Simulation summary

[r2SCAN] MgCd2Te3 (P-3m1): density = 6.324 g/cm³, mean distance to the nearest neighbour = 3.013 Å, lattice constant a = 4.275 Å, lattice constant c = 10.48 Å, mean distance from the Te site to its 6 nearest neighbours = 3.024 Å
[vdW-DF2] gamma′-trinickel aluminide (Pm3̄m), +2% strain along the [001] axis, no transverse cell relaxation: magnetic moment = 0.2 μB/atom [measured: unstrained Ni3Al (Pm-3m): saturation moment per atom 0.0563 μB (magnetization measurement)]
[r2SCAN+rVV10] Hf₄AuSnN₂ (P6̄m2): formation energy = -1.2 eV/atom
[r2SCAN] fluorite cadmium fluoride, uniaxial strain ∥ [111]: -0.75%: lowest optical phonon at the zone centre (negative if imaginary) = 229.3 cm⁻¹
[HSE06] 3C-SiC (F-43m): volume = 10 Å³/atom [measured: volume 10.35 Å³/atom (diffraction)]
[RPA@r2SCAN] VC (Cmcm) (remark: doubtful: it includes the strain energy of another functional's geometry): formation energy = 0.0 eV/atom [measured: VC (B1, Fm-3m): formation enthalpy -105.1 kJ/mol (298 K)]
[PBEsol] TiNbSb (I4mm): density of states within about 0.2 eV of the Fermi level = 0.621 states/eV per atom, mean Fermi velocity = 3.703 10⁵ m/s, shear modulus (Hill average) = 82.40 GPa, Young's modulus (Hill average) = 209.0 GPa, elastic constant C11 = 230.8 GPa, elastic constant C12 = 110.4 GPa
[optB88-vdW] Au4AgSn3 (Pmm2), -2% uniaxial strain along [001] (remark: doubtful: it relaxed to a cell whose proportions differ from the given one's by over 8%): density of states within about 0.2 eV of the Fermi level = 0.369 states/eV per atom, energy relative to the unstrained cell = 0.102 meV/atom, uniaxial stress, positive in tension = -0.231 GPa
[HSE06] Sc₃AlSi₂ (Immm), strained +1.12% in shear between [100] and [010]: calculated band gap = 0.0 eV
[r2SCAN+SOC] TiNbGaAl (Pmmm), under biaxial strain of +2% in the (100) plane: volume = 16 Å³/atom
[PET-MAD-S 1.6 (machine-learned potential)] Y₃Al₂InN₆ (C2/m) (remark: without LO-TO splitting): highest zone-center phonon = 696 cm-1
[MS-PBEl] Ti₃Mo₃Ge₂Si (P6̄2m): volume = 15 Å³/atom
[PBEsol+DMFT] cobalt aluminide (R3̄m): largest lasting moment of a d shell in the paramagnet = 0.143 μB, largest instantaneous moment of a d shell = 1.314 μB, mass enhancement of the quasiparticles = 1.382
[MS-B86bl] AgTeF₆ (Fm3̄m): formation energy = -1.6 eV/atom
[vdW-DF2] BaCoNiP₂ (I4̄m2): calculated band gap = 0.0 eV
[PBEsol] rock-salt lead telluride, uniaxial strain ∥ [111]: +1.2%: volume = 34 Å³/atom [measured: unstrained PbTe (Fm-3m): volume 29.18 Å³/atom (diffraction)]
[PBEsol] Ta₅MoN₆ (P6̄): formation energy = -1.2 eV/atom
[r2SCAN] Mo₃WO₁₂ (Cm), under biaxial strain of +1.2% in the (001) plane: lowest optical phonon at the zone centre (negative if imaginary) = -31.05 cm⁻¹, mean electronic relative permittivity = 5.038, long-wavelength refractive index (mean over directions) = 2.245
[r2SCAN] MgZnSe₂ (Pmn2₁): density = 4.064 g/cm³, mean distance to the nearest neighbour = 2.485 Å, lattice constant a = 4.136 Å, lattice constant b = 7.196 Å, lattice constant c = 6.798 Å, mean distance from the Se site to its 4 nearest neighbours = 2.517 Å
[PBEsol] Zn₂GeTe₄ (I4̄2m), uniaxial strain ∥ [100]: -1.5%: calculated smallest direct gap = 0.602 eV
[PET-OMat-S (machine-learned potential)] alpha-tin, uniaxial strain ∥ [001]: -0.8%: energy relative to the unstrained cell = 0.178 meV/atom, uniaxial stress, positive in tension = -0.218 GPa
[WC] NbCd₂ (P6/mmm): volume = 19 Å³/atom
[rMS-RPBEl] Sn2Cd3STe4 (R3m): volume = 36 Å³/atom
[rVV10] BiSb₃S₄Te₂ (Cm), uniaxial strain ∥ [010]: +1% (remark: without LO-TO splitting): highest zone-center phonon = 235 cm-1
[PBEsol] TiCo₂Al (Fm3̄m), in the TiAg₂Al lattice: magnetic moment = 0.3 μB/atom [measured: unstrained TiCo2Al (L2_1, Fm-3m): saturation moment per atom 0.175 μB]
[TPSSh] GaAlAs2 (P21/m), on the lattice of GaAlP2: calculated smallest direct gap = 0.760 eV
[GFN1-xTB (tight binding)] SnGe (F-43m), +1.5% biaxial strain in the (001) plane: volume = 29 Å³/atom
[r2SCAN] SrPtCu (P-6m2): density = 8.564 g/cm³, mean distance to the nearest neighbour = 2.730 Å, lattice constant a = 4.276 Å, lattice constant c = 4.240 Å, mean distance from the Cu site to its 3 nearest neighbours = 2.469 Å
[HSE06] Ge5Si3 (Cm): shortest distance from Si to its first shell of neighbours = 2.395 Å, longest distance from Si to its first shell of neighbours = 2.415 Å
[r2SCAN] La₂Ga₂O₂Se₃S (Pmc2₁): mean electronic relative permittivity = 6.973, long-wavelength refractive index (mean over directions) = 2.641
[PBEsol] TiIrRhCu (F4̄3m) (remark: without LO-TO splitting): highest zone-center phonon = 220 cm-1
[r2SCAN+D3(BJ)] Ga₂SeS (Cm): calculated smallest direct gap = 2.180 eV